- Ag3ClBr2 [P-3m1]: DFT (PBE) (remark: without LO-TO splitting) highest optical phonon frequency at Γ 153 cm^-1
- W₂Mo₂S₅Se₃ [#8], +2.25% [001]/[010] shear strain: PET-MAD-S 1.6+D3(BJ) (machine-learned potential) E_strain 2.587 meV/atom, shearing stress 1.908 GPa
- tin nitride [#159]: DFT (r2SCAN) (remark: without LO-TO splitting) highest optical phonon frequency at Γ 772 cm^-1
- GaAlB₂N₄ [#8], +1.5% strain applied along the [001] axis: MACE-MPA-0 (machine-learned potential) V/N 8.5 Å³/atom
- TaWS₂Se₂, two-dimensional (2D) nanosheet, uniaxial strain ε_yy = +1.6%, y in-plane and ⊥ shortest lattice vector: DFT (PBEsol) D(E) averaged from about 0.2 eV below to about 0.2 eV above E_F 0.468 states/eV per atom, E_strain 2.434 meV/atom, uniaxial membrane stress (negative in compression) 1.763 N/m
- ST12 carbon: mBJ theoretical electronic band gap 5.69 eV [experiment: C (diamond II, Fd-3m): band gap = 5.47 eV]
- Si₈CGe₇ [#38], +2% strain applied along the [100] axis: DFT (r2SCAN) longest Si–neighbour distance in the first coordination sphere 2.420 Å, average strain perpendicular to the loading direction -0.395 %
- nickel monoaluminide [#38], initial space group Amm2: DFT (r2SCAN) D(E) averaged from about 0.2 eV below to about 0.2 eV above E_F 0.476 states/eV per atom
- ZrTiSi₂ [#11]: PET-MAD-S 1.6 (machine-learned potential) enthalpy of formation -0.87 eV per atom
- β-germanium nitride, +3% strain applied along the [0001] axis: SevenNet-l3i5+D3(BJ) (machine-learned potential) E_strain 10.87 meV/atom, uniaxial stress (tension positive) 9.114 GPa
- Sn₅S₉Se [#156]: MACE-MPA-0+D3(BJ) (machine-learned potential) enthalpy of formation -0.54 eV per atom
- Li₇SbO₆ [#146]: hybrid DFT (HSE06) theoretical E_g^dir 5.551 eV
- Al₄PSb₃ [#65]: rSCAN (remark: doubtful: it includes the strain energy of another functional's geometry) enthalpy of formation 0.23 eV per atom
- HfPtSe₄ [#10], +1.5% strain applied along the [001] axis: PBE+D3(BJ) longest Pt–neighbour distance in the first coordination sphere 2.584 Å, average strain perpendicular to the loading direction -0.380 %
- cubic strontium chloride: DFT (r2SCAN) average electronic part of the relative permittivity 2.766, orientationally averaged refractive index in the long-wavelength limit 1.663, optical anisotropy Δn (n_e − n_o) 0.000 [experiment: electronic permittivity = 2.86 (Lorentz-oscillator analysis of infrared reflectivity), refractive index = 1.65 (at 589 nm)]
- TaVS5 [C2/m]: PET-MAD-S 1.6 (machine-learned potential) (remark: without LO-TO splitting) highest optical phonon frequency at Γ 514 cm^-1
- GeSb₂Se₄ [#166]: rev-vdW-DF2 theoretical electronic band gap 0.00 eV
- Ni₃Pd [#194]: MEAM (force field) Debye temperature from elastic wave velocities 410.8 K
- Ta4Co7Ni [C2/m]: revPBE D(E) averaged from about 0.4 eV below to about 0.4 eV above E_F 1.455 states/eV per atom, spin polarisation near the Fermi level -12.56 %, maximum local spin moment 0.516 μ_B
- AuCu I: DFT (PBEsol) bulk resistivity × MFP, c direction 8.643 10⁻¹⁶ Ω m²
- SiO2 [C2/c], -4.5% uniaxial strain along [010]: DFT (PBEsol) (remark: doubtful) lattice constant c 8.707 Å
- Bi₂ScAlO₆ [#123]: DFT (PBE) conduction-band effective mass 0.17 m₀
- lanthanum stannate pyrochlore, ε_biax = -4.5% in the (001) plane: DFT (PBEsol) V/N 13.2 Å³/atom
- PtPdNi₂Si₄ [#6], ε_biax = +1% in the (001) plane: DFT (PBE) unit-cell parameter a 5.466 Å, lattice constant b 3.508 Å, lattice constant c 5.813 Å, ρ 7.916 g/cc, avg. NN distance r_NN 2.366 Å, distance from palladium to the closest atom in its first coordination shell 2.365 Å